We ran r2SCAN on BaLa₂Ta₂N₆ in I4/mmm, #139 and found that its cell volume per atom is 16 Å³ per atom. When SrB₂S₄ in R3̄, #148 is calculated with an estimate of Ce³⁺'s light (PBEsol ΔSCF and a learned potential's force constants), the estimated Ce³⁺ Stokes shift is 0.37 eV and the estimated PL linewidth of each Ce(III) doublet component at T = 300 K is 238 meV. We ran PBEsol on a (101̄0)-oriented surface of Y₂Ge in P6̄2m, #189 and found that its work function Φ is 3.1 eV. When FeAg in P4/mmm, #123 is calculated with r2SCAN, the formation energy from the elements is 0.4 eV per atom. When NaYW2O8 in C2/m is calculated with r2SCAN, the cell volume per atom is 13 Å³ per atom. We ran r2SCAN on the neutral v_O defect in orthorhombic La₂CuO₄ and found that its vacancy-induced change in total magnetic moment is 0.00 μ_B. When PtBe4Al in F-43m is calculated with r2SCAN, the net spin moment is 0.0 Bohr magnetons per atom. When PbCrO(BO₃) in Pnma, #62 is calculated with r2SCAN+rVV10, the modulus of rigidity is 50 GPa and the E is 127 GPa. When YF₃ in P3̄c1, #165 is calculated with r2SCAN+rVV10, the modulus of rigidity is 61 GPa and the E is 161 GPa. We ran r2SCAN on a (001)-oriented surface of Sc₄As₂O in I4/mmm, #139 and found that its ΔE_ads of undissociated NH₃ at the r²SCAN level is -1.09 eV. We ran r2SCAN on BaPtIn₂ in Cmcm, #63 and found that its cell volume per atom is 27 Å³ per atom. We ran r2SCAN on Mg3HfCu8H in Cm and found that its cell volume per atom is 13 Å³ per atom. When the (301) surface of Ti8Si in I4/mmm is calculated with r2SCAN, the surface formation energy is 2.0 J/m². We ran HSE06 on KAg₇Al₈O₁₆ in P6̄m2, #187 and found that its cell volume per atom is 11 Å³ per atom. We ran r2SCAN on Ir₇Al in Fm3̄m, #225 and found that its volumetric mass density is 20.19 g cm⁻³, its decomposition energy (negative if stable) is 11 meV per atom, its energy of cohesion is 6.93 eV per atom and its density of states at the Fermi energy is 0.64 per eV per atom. We ran r2SCAN+rVV10 on a (210)-oriented surface of CsCl-type LaZn and found that its work function Φ is 3.1 eV. We ran HSE06, as a correction to r2SCAN+rVV10 on a (102)-oriented surface of stannite-type Ag₂ZnSnS₄ (against: GaAs) and found that its HSE06 ionization potential is 6.34 eV and its electron affinity χ calculated with HSE06 is 4.98 eV. When Ag₂MoBr₆ in R3̄, #148 is calculated with r2SCAN+rVV10, the max. atomic moment is 1.78 μ_B, the saturation magnetization is 0.10 T and the lowest energy among non-FM spin configurations, referenced to FM is 34 meV per magnetic atom. We ran r2SCAN on a (100)-oriented surface of ErCoC₂ in Amm2, #38 (remark: on (100), with the saddle 0.53 eV below the gas) and found that its dissociative adsorption barrier of gas-phase NH₃ (r2SCAN) is 0.00 eV. When a (001)-oriented surface of YSbSe₃ in P2₁/m, #11 is calculated with r2SCAN+rVV10, the surface formation energy is 0.1 J/m². We ran r2SCAN on a (001)-oriented surface of RbCu₄Se₃ in P4/mmm, #123 and found that its work function Φ is 1.6 eV. We ran r2SCAN on the (110) surface of Mg2RhIn5 in P4/mmm (remark: on (110), with the saddle 0.35 eV below the gas) and found that its dissociative adsorption barrier of gas-phase H₂O (r2SCAN) is 0.00 eV. When the (131) surface of Cd5ZnO6 in C2/m is calculated with r2SCAN, the surface formation energy is 0.7 J/m². When V₈C₇ in P4₃32, #212 is calculated with LDA, the bulk elastic modulus is 286 GPa. When CsErZnTe₃ in Cmcm, #63 is calculated with the study of doping limits (r2SCAN, against HSE06's band edges), the n-type dopability limit below the conduction-band minimum (CBM) is 0.37 eV and the VBM-referenced Fermi energy at the hole-doping limit is -0.58 eV. When Ti₄NbN₄ in I4/m, #87 is calculated with r2SCAN, the bulk elastic modulus is 264 GPa. We ran r2SCAN on Fe48CuSn15 in Fmm2 and found that its max. atomic moment is 2.83 μ_B, its saturation magnetization is 1.65 T, its Fermi-level spin polarization magnitude is 19 % and its lowest energy among non-FM spin configurations, referenced to FM is 35 meV per magnetic atom. When YOsB4 in Pbam is calculated with r2SCAN+rVV10, the volumetric mass density is 8.79 g cm⁻³, the decomposition energy (negative if stable) is -29 meV per atom, the energy of cohesion is 7.00 eV per atom and the density of states at the Fermi energy is 0.14 per eV per atom. When a (013)-oriented surface of KAg₂Te₂ in P2₁/m, #11 is calculated with r2SCAN+rVV10, the work function Φ is 4.6 eV. We ran r2SCAN+rVV10 on Sc₄GeTe₃ in Pm3̄m, #221 and found that its formation energy from the elements is -1.2 eV per atom. When BaMn4O8 in I4/m is calculated with r2SCAN, the bulk elastic modulus is 176 GPa. We ran r2SCAN on ZnTeO₄ in P2/c, #13 and found that its net spin moment is 0.0 Bohr magnetons per atom.